Simulation summary

| Formula | Space group | Case | Method | Remark | Result | measured |
|---|---|---|---|---|---|---|
| Pt3Ni2 intermetallic | C2/m, No. 12 | on the lattice of Rh3Ni2 | DFT (LDA) | - | magnetic moment per atom 0.00 μB per atom | - |
| zinc-blende strontium oxide | - | - | DFT (LDA) | without LO-TO splitting | highest-frequency Γ mode without LO–TO splitting 346 cm⁻¹ | SrO (Fm-3m): highest zone-centre phonon = 224.2 cm⁻¹ (TO mode) |
| LuTaC2 (lutetium tantalum carbide) | R-3m, No. 166 | - | hybrid DFT (HSE06) | - | DOS within ~0.2 eV of EF 0.108 states/eV per atom | - |
| K2HOCl | P21/m, No. 11 | - | DFT (r2SCAN) | - | formation energy per atom -1.75 eV atom⁻¹ | - |
| fluorite calcium fluoride | - | - | hybrid DFT (HSE06) | - | calculated bandgap energy 9.44 eV | band gap = 12.2 eV |
| Co2RuSi2 (cobalt ruthenium silicide) | I4/mmm, No. 139 | +1% biaxial strain in the (001) plane | r²SCAN+SOC | - | DOS within ~0.2 eV of EF 1.147 states/eV per atom | - |
| NbInGa | Cmcm | - | DFT-PBEsol | - | elastic Debye temperature θD 374.9 K | - |
| gallium phosphide | P42/mnm, No. 136 | - | PBEsol0+SOC | - | calculated bandgap energy 2.44 eV | GaP (phase not stated): band gap = 2.24 eV (indirect, approximate) |
| ZrPdSn intermetallic | P63mc, No. 186 | - | DFT-PBEsol | without LO-TO splitting | highest-frequency Γ mode without LO–TO splitting 208 cm⁻¹ | - |
| KRbTl2O2 (potassium rubidium thallium oxide) | Cm, No. 8 | -0.8% biaxial strain in the (010) plane | DFT (r2SCAN) | - | maximum first-shell Rb–neighbour separation r_max 2.824 Å; strain perpendicular to the (010) plane 0.404 % | - |
| Ga5P4Sb | I-4 | - | hybrid DFT (HSE06) | - | calculated bandgap energy 2.02 eV | - |
| Nb2Ti3Mn intermetallic | R-3m, No. 166 | - | SevenNet-l3i5 (machine-learned potential) | doubtful: it relaxed to a cell whose proportions differ from the given one's by over 8% | G_Hill 29.53 GPa; Young's modulus E in the Hill approximation 82.84 GPa; C11 177.8 GPa; C12 104.0 GPa; C13 135.3 GPa; C33 191.5 GPa | - |
| barium aluminum tantalate | Fm-3m, No. 225 | - | DFT-PBEsol | - | bulk modulus K 176 GPa | - |
| RbLiCdSe2 (rubidium lithium cadmium selenide) | I-4m2, No. 119 | - | DFT (r2SCAN) | - | Γ-point frequency of the computational cell's topmost phonon branch 337.0 cm⁻¹ | - |
| CsCoS2 | Immm | -3.6% uniaxial strain along [001], other dimensions held | DFT (r2SCAN) | - | softest optical mode frequency at q = 0 (negative if unstable) 20.88 cm⁻¹ | - |
| ZnSiN2 | I-42d | +2% biaxial strain in the (110) plane | hybrid DFT (HSE06) | without LO-TO splitting | highest-frequency Γ mode without LO–TO splitting 877 cm⁻¹ | - |